DFT-PBEsol predicts that GaAlN2 [P4/mmm] has a theoretical density of 5.834 g cm⁻³, an average nearest-neighbor distance of 2.070 Å, a lattice parameter a of 2.927 Å, a cell length c of 4.143 Å and an average nearest-neighbor distance at the 6-coordinate Ga site of 2.070 Å.

PBE+D3(BJ) predicts that HfSe2 [P6_3/mmc] has a theoretical density of 7.705 g cm⁻³, an average nearest-neighbor distance of 2.685 Å, a lattice parameter a of 3.632 Å, a cell length c of 12.70 Å and a shortest Hf–X distance (X any atom) of 2.685 Å. When HfSe2 (P-3m1) is measured, the density is 7.46 g/cm³.

DFT-PBEsol gives CGeOSr [R3m] a theoretical density of 4.286 g cm⁻³, an average nearest-neighbor distance of 2.091 Å, a lattice parameter a of 3.648 Å, a cell length c of 18.99 Å and an average nearest-neighbor distance at the 4-coordinate Sr site of 2.506 Å.

DFT-PBEsol gives ordered Mg0.25Cd0.25Zn0.5Se [Pm] a theoretical density of 4.899 g cm⁻³, an average nearest-neighbor distance of 2.481 Å, a lattice parameter a of 7.098 Å, a b-axis lattice constant of 4.112 Å, a cell length c of 7.172 Å and a β angle of the conventional unit cell of 109.2 degrees.

r2SCAN+D3(BJ) predicts that BiISe [Pnma] has a theoretical density of 6.920 g cm⁻³, an average nearest-neighbor distance of 2.891 Å, a lattice parameter a of 8.805 Å, a b-axis lattice constant of 4.230 Å, a cell length c of 10.69 Å and an average nearest-neighbor distance at the 3-coordinate Se site of 2.816 Å. In experiments on BiISe (Pnma), the density is 7.16 g/cm³ (298 K, X-ray) and a = 8.697, b = 4.221, c = 10.574 Å (293 K, diffraction, on the paper's own axes).

DFT-PBEsol predicts that cubic perovskite PbSnO3 [Pm-3m] (remark: doubtful) has a theoretical density of 9.173 g cm⁻³. As measured, PbSnO3 (phase not stated) has a density of 8.1 g/cm³.

DFT-PBEsol gives GeSiW [Pmc2_1] a theoretical density of 10.64 g cm⁻³, an average nearest-neighbor distance of 2.524 Å, a lattice parameter a of 3.385 Å, a b-axis lattice constant of 8.437 Å, a cell length c of 6.217 Å and an average nearest-neighbor distance at the 9-coordinate W site of 2.625 Å.

DFT-PBEsol gives GaHf2Pt [Pmmm] a theoretical density of 14.76 g cm⁻³, an average nearest-neighbor distance of 2.872 Å, a lattice parameter a of 3.039 Å, a b-axis lattice constant of 3.859 Å, a cell length c of 5.966 Å and an average nearest-neighbor distance at the 12-coordinate Hf site of 2.919 Å.

DFT-PBE gives Au7Ta [Im-3m] a theoretical density of 18.04 g cm⁻³, an average nearest-neighbor distance of 2.857 Å, a lattice parameter a of 6.597 Å and an average nearest-neighbor distance at the 8-coordinate Ta site of 2.857 Å.

rev-vdW-DF2 gives BiGeSb3Se7 [P3m1] a theoretical density of 6.214 g cm⁻³, an average nearest-neighbor distance of 2.845 Å, a lattice parameter a of 4.071 Å, a cell length c of 22.34 Å and a d_avg (Se site to first-shell neighbours) of 2.911 Å.

DFT-PBE predicts that Al2BaHfO6 [R32] has a theoretical density of 6.926 g cm⁻³, an average nearest-neighbor distance of 2.013 Å, a lattice parameter a of 5.393 Å, a cell length c of 13.30 Å and an average nearest-neighbor distance at the 3-coordinate Hf site of 2.055 Å.

DFT-PBEsol gives ordered Ba0.5Sr0.5Zr0.5Ti0.5O3 [P4_2/m] a theoretical density of 5.776 g cm⁻³, an average nearest-neighbor distance of 2.144 Å, a lattice parameter a of 5.719 Å and a cell length c of 8.086 Å.

DFT-PBEsol gives Al3As8V3 [R3] a theoretical density of 4.062 g cm⁻³, an average nearest-neighbor distance of 2.445 Å, a lattice parameter a of 12.28 Å, a cell length c of 7.821 Å and an average nearest-neighbor distance at the 3-coordinate As site of 2.467 Å.

DFT-PBEsol gives Ag2In2Sb [Cm] a theoretical density of 8.625 g cm⁻³, an average nearest-neighbor distance of 2.949 Å, a lattice parameter a of 9.653 Å, a b-axis lattice constant of 4.361 Å, a cell length c of 6.807 Å and a β angle of the conventional unit cell of 130.3 degrees.

DFT-PBEsol gives CHf2N2Nb [I4mm] a theoretical density of 11.97 g cm⁻³, an average nearest-neighbor distance of 2.217 Å, a lattice parameter a of 3.172 Å, a cell length c of 13.51 Å and an average nearest-neighbor distance at the 6-coordinate Nb site of 2.245 Å.

DFT-r2SCAN predicts that LaNbO4 [P-4m2] has a theoretical density of 6.507 g cm⁻³, an average nearest-neighbor distance of 2.154 Å, a lattice parameter a of 3.619 Å, a cell length c of 5.763 Å and an average nearest-neighbor distance at the 4-coordinate La site of 2.285 Å. When LaNbO4 (monoclinic, C2/c) is measured, the density is 5.906 g/cm³ (powder, X-ray density, XRD unit cell).

DFT-PBEsol gives ordered SnHf0.5Zr0.5O3 [P4/mmm] a theoretical density of 7.215 g cm⁻³, an average nearest-neighbor distance of 2.220 Å, a lattice parameter a of 4.109 Å, a cell length c of 8.221 Å and an average nearest-neighbor distance at the 6-coordinate Zr site of 2.059 Å.

DFT-PBE predicts that AlMg2NbO6 [R3] (R3-ordered, unlike-pair fraction 77%) has a theoretical density of 4.224 g cm⁻³, an average nearest-neighbor distance of 1.946 Å, a lattice parameter a of 5.114 Å and a cell length c of 27.54 Å.

DFT-PBE predicts that SbGa2P2As [Imm2] has a theoretical density of 4.419 g cm⁻³, an average nearest-neighbor distance of 2.465 Å, a lattice parameter a of 3.973 Å, a b-axis lattice constant of 4.047 Å, a cell length c of 18.61 Å and an average nearest-neighbor distance at the 4-coordinate Sb site of 2.775 Å.

DFT-PBE predicts that Hf2N5W3 [P-6m2] has a theoretical density of 14.82 g cm⁻³, an average nearest-neighbor distance of 2.208 Å, a lattice parameter a of 2.959 Å, a cell length c of 14.46 Å and an average nearest-neighbor distance at the 6-coordinate Hf site of 2.298 Å.

DFT-PBEsol predicts that ordered Mg0.75Zn0.25O [Cmmm] has a theoretical density of 4.447 g cm⁻³, an average nearest-neighbor distance of 2.103 Å, a lattice parameter a of 5.971 Å, a b-axis lattice constant of 8.453 Å, a cell length c of 2.993 Å and a shortest Zn–X distance (X any atom) of 2.133 Å.

DFT-PBEsol gives Co3NiSn2 [Amm2] a theoretical density of 9.832 g cm⁻³, an average nearest-neighbor distance of 2.552 Å, a lattice parameter a of 3.811 Å, a b-axis lattice constant of 3.599 Å, a cell length c of 11.65 Å and an average nearest-neighbor distance at the 12-coordinate Sn site of 2.694 Å.

DFT-PBE gives ZrNb2TaN4 [Cm] a theoretical density of 9.433 g cm⁻³, an average nearest-neighbor distance of 2.230 Å, a lattice parameter a of 12.82 Å, a b-axis lattice constant of 2.983 Å, a cell length c of 5.169 Å and a β angle of the conventional unit cell of 113.7 degrees.

DFT-PBE gives zinc-blende InSb a theoretical density of 5.378 g cm⁻³, an average nearest-neighbor distance of 2.873 Å, a lattice parameter a of 6.636 Å and an average nearest-neighbor distance at the 4-coordinate In site of 2.873 Å. Experiment gives it a density of 5.77 g/cm³ (300 K) and a = 6.48 Å (300 K).